Task: estimate the PET-OMat-S (machine-learned potential) result for WMo₂ (Fmmm) (+4.5% uniaxial strain along [001]).
Answer: strain energy per atom 28.64 meV atom⁻¹ and axial stress under uniaxial loading (tensile positive) 12.72 GPa

Q: What does PBE give for TiGa₂AlP₄ (Pm)?
A: The mean bond length between the Ti site and its 4 nearest neighbours is 2.419 Å.

When unstrained BaBiO3 (C2/m) is measured, the volume is 16.51 Å³/atom (diffraction).
Task: estimate the r2SCAN result for monoclinic barium bismuthate (C2/m) (-2.4% biaxial strain in the (010) plane).
Answer: volume per atom 16 Å3/atom

Task: estimate the PBEsol result for VNbCP (P-6m2) (-1.6% biaxial strain in the (10-10) plane).
Answer: lattice constant c 10.97 Å, volumetric mass density 6.552 g/cc, average nearest-neighbor distance 2.187 Å, min. C–1NN distance 2.056 Å, d_max from C to its first coordination shell 2.203 Å and strain component in the direction normal to (101̄0) 1.317 %